Simulation summary

[PBE] rutile titanium dioxide: average volume per atom = 10.7 Å³ per atom; vs measured: volume 10.39 Å³/atom (300 K, diffraction)
[PBEsol] orthorhombic silver antimony sulfide [Pmmm, #47], biaxial ε_∥ = +0.8%, (001) plane: average volume per atom = 24.0 Å³ per atom; vs measured: unstrained AgSbS2 (C2/c): volume 23.17 Å³/atom (diffraction)
[CHGNet 0.3.0 (machine-learned potential)] SiGe [Cm], +1.6% biaxial strain in the (001) plane: average volume per atom = 22.3 Å³ per atom
[PBEsol] cubic ScAl3N4 (scandium aluminum nitride) [Pm-3m, #221], uniaxial strain ε = +1% along [110]: average volume per atom = 9.2 Å³ per atom
[SevenNet-0 (machine-learned potential)] monoclinic Ag-Cu-Sn compound AgCu5Sn2 [Pm, #6], biaxial ε_∥ = +0.5%, (001) plane: average volume per atom = 15.4 Å³ per atom
[BKS (force field)] stishovite (silica), uniaxial strain ε = +1.2% along [110]: average volume per atom = 7.7 Å³ per atom; vs measured: unstrained SiO2 (P42/mnm): volume 7.75 Å³/atom (diffraction)
[MACE-MPA-0 (machine-learned potential)] orthorhombic Y3TaO7 (yttrium tantalum oxide) [Cmcm, #63]: average volume per atom = 13.6 Å³ per atom; vs measured: Y3TaO7 (C2221): volume 13.17 Å³/atom (diffraction)
[SevenNet-l3i5 (machine-learned potential)] orthorhombic ScInAl2N4 (scandium indium aluminum nitride) [Cmmm, #65]: average volume per atom = 10.6 Å³ per atom
[PET-OMat-S (machine-learned potential)] monoclinic Ta3VO10 (tantalum vanadium oxide) [Pm, #6]: average volume per atom = 13.7 Å³ per atom
[WC] rock-salt ScN [Fm-3m], +1.5% uniaxial strain along [001]: average volume per atom = 11.3 Å³ per atom; vs measured: unstrained ScN (Fm-3m): volume 11.46 Å³/atom (diffraction)
[LDA] InAl2BAs4 [R3m]: average volume per atom = 21.3 Å³ per atom
[PET-OMat-S (machine-learned potential)] rhombohedral Mn-Ni-In-Ga compound Mn2Ni4InGa [R-3m, #166]: average volume per atom = 13.0 Å³ per atom
[PBEsol] cubic Cd2Re2O7 (cadmium rhenium oxide) [Fd-3m, #227]: average volume per atom = 12.2 Å³ per atom; vs measured: volume 12.13 Å³/atom (diffraction)
[PET-MAD-S 1.6 (machine-learned potential)] orthorhombic Ta-V-Re compound TaVRe [Imma, #74], uniaxial strain ε = -1% along [001]: average volume per atom = 15.6 Å³ per atom
[PBEsol] monoclinic TiNiSi4 (titanium nickel silicide) [P2/c, #13], pressurized to 5 GPa: average volume per atom = 12.6 Å³ per atom
[PBEsol] gallium antimonide: average volume per atom = 28.6 Å³ per atom
[LDA] monoclinic V2W3C2N3 [Pm, #6], biaxial ε_∥ = -1.5%, (001) plane: average volume per atom = 9.2 Å³ per atom
[LDA] cubic lead hafnate [Pm-3m, #221]: average volume per atom = 13.4 Å³ per atom; vs measured: PbHfO3 (Pbam): volume 14.10 Å³/atom (100 K, diffraction)
[r2SCAN] orthorhombic sodium metasilicate [Cmc2_1, #36]: average volume per atom = 12.7 Å³ per atom; vs measured: volume 12.58 Å³/atom (diffraction)
[PET-OMAD-S (machine-learned potential)] cubic zirconium disulfide [Pa-3, #205]: average volume per atom = 20.6 Å³ per atom
[SevenNet-l3i5 (machine-learned potential)] Si5C7 [Cm], -1% biaxial strain in the (010) plane: average volume per atom = 10.7 Å³ per atom
[vdW-DF] rhombohedral MgBi2TiO6 (magnesium bismuth titanium oxide) [R-3, #148], biaxial ε_∥ = -1.5%, (0001) plane: average volume per atom = 12.8 Å³ per atom
[r2SCAN] orthorhombic InAl3P2As2 [Pmm2, #25], uniaxial strain ε = -1.6% along [100]: average volume per atom = 22.7 Å³ per atom
[rigid-ion Morse (force field)] orthorhombic Sr2SnZrO6 (strontium tin zirconium oxide) [Amm2, #38], pressurized to 4 GPa: average volume per atom = 13.6 Å³ per atom